Calculated properties

| Formula | Symmetry | Case | Theory | Remark | Result | expt. |
|---|---|---|---|---|---|---|
| Co2Ni2PbGe | P3m1 | at 10 GPa | PBEsol | - | lattice constant a 3.980 Å; lattice constant c 5.349 Å; density 11.65 g/cm³; mean distance to the nearest neighbour 2.355 Å; shortest distance from Ge to its first shell of neighbours 2.250 Å; longest distance from Ge to its first shell of neighbours 2.422 Å | - |
| HfTaSe4 | - | two-dimensional structure, in-plane strain: +1%, biaxial | WC | - | density of states within about 0.2 eV of the Fermi level 0.385 states/eV per atom | - |
| Mn2Fe5Pt | Amm2 | - | revPBE | - | net magnetic moment 2.05 μB/atom | - |
| spinel magnesium gallate | - | biaxially strained by +1% in the (001) plane | PET-OMAD-S (machine-learned potential) | - | volume 10.5 Å³/atom | - |
| ordered Ge0.75Si0.25O2 | C2/m | uniaxial strain ∥ [100]: +2.25% | PBEsol | - | volume 9.1 Å³/atom | - |
| B2PN | P-4m2 | - | PET-OMat-S (machine-learned potential) | - | lowest optical phonon at the zone centre (negative if imaginary) 399.2 cm⁻¹ | - |
| Pb2CrSe2Te | P3m1 | - | PBE | - | density of states within about 0.2 eV of the Fermi level 0.309 states/eV per atom; spin polarisation near the Fermi level 1.23 %; largest spin moment on one atom 2.904 μB | - |
| LaYLu2O6 | R32 | - | PBE | - | volume 14.4 Å³/atom | - |
| ordered Ge0.3Si0.7 | Imm2 | - | PBE | - | volume 21.4 Å³/atom | - |
| TaTi3Zn2Si2 | C2/m | - | optB88-vdW | doubtful: it includes the strain energy of another functional's geometry | energy relative to the Fmm2 order -10.38 meV/atom | - |
| cubic rubidium cadmium chloride | Pm-3m | - | PBE | - | density 3.453 g/cm³; mean distance to the nearest neighbour 2.853 Å; lattice constant a 5.269 Å; mean distance from the Rb site to its 12 nearest neighbours 3.726 Å | - |
| RuGe | Pm-3m | +1.2% uniaxial strain along [001] | PBE | - | volume 14.3 Å³/atom | - |
| ordered Cd0.5Hg0.5Se | R3m | - | r²SCAN | - | volume 29.3 Å³/atom | - |
| RuCoSi4 | R-3m | - | SevenNet-l3i5 (machine-learned potential) | - | lowest optical phonon at the zone centre (negative if imaginary) 131.7 cm⁻¹ | - |
| ordered NaMg0.5Cd0.5 | P6_3/mmc | - | PET-MAD-S 1.6 (machine-learned potential) | - | lowest optical phonon at the zone centre (negative if imaginary) 40.28 cm⁻¹ | - |
| BN (boron nitride) | Fmm2 | uniaxial strain ∥ [001]: -1% | rev-vdW-DF2 | - | energy relative to the unstrained cell 2.454 meV/atom; uniaxial stress, positive in tension -8.535 GPa | - |
| HgMg3S2Se2 | P3m1 | - | MACE-MPA-0 (machine-learned potential) | - | elastic constant C44 15.17 GPa; Poisson's ratio (Hill average) 0.341; longitudinal speed of sound in a polycrystal 4.293 km/s; transverse speed of sound in a polycrystal 2.108 km/s; elastic Debye temperature 237.3 K | - |
| ordered Mg0.5Cd0.5S | P3m1 | uniaxial strain ∥ [11-20]: +4.5% | PET-OMat-S (machine-learned potential) | - | volume 24.9 Å³/atom | - |
| TaNbSe5 | Cm | - | mBJ | - | computed band gap 0.67 eV | - |
| WReTe4 | P2_1/m | - | rev-vdW-DF2 | - | density 9.470 g/cm³; mean distance to the nearest neighbour 2.721 Å; lattice constant a 6.285 Å; lattice constant b 3.475 Å; lattice constant c 14.18 Å; β of the conventional cell 94.46 ° | - |
| ordered InSb0.5As0.5 | P-4m2 | P-4m2 ordered phase, 22% dissimilar pairs | PET-OMAD-S+D3(BJ) (machine-learned potential) | - | formation energy -0.04 eV/atom | - |
| WZ indium(III) phosphide | - | uniaxial strain ∥ [1-100]: +0.8% | PBEsol | without LO-TO splitting | highest zone-center phonon frequency 325 cm-1 | unstrained InP (zinc blende, F-43m): highest zone-centre phonon 305 cm⁻¹ (single crystal, 300 K, Raman scattering) |
| hexagonal close-packed zinc | - | under uniaxial strain of +2% in the [0001] direction, other dimensions fixed | r²SCAN | - | density of states within about 0.2 eV of the Fermi level 0.182 states/eV per atom; uniaxial stress, positive in tension 2.703 GPa | - |
| ordered In0.5Al0.5Sb | R3m | sheared by +6.75% between the [11-20] and [0001] axes | PBE | - | mean distance to the nearest neighbour 2.730 Å; shortest distance from Al to its first shell of neighbours 2.693 Å; longest distance from Al to its first shell of neighbours 2.773 Å | - |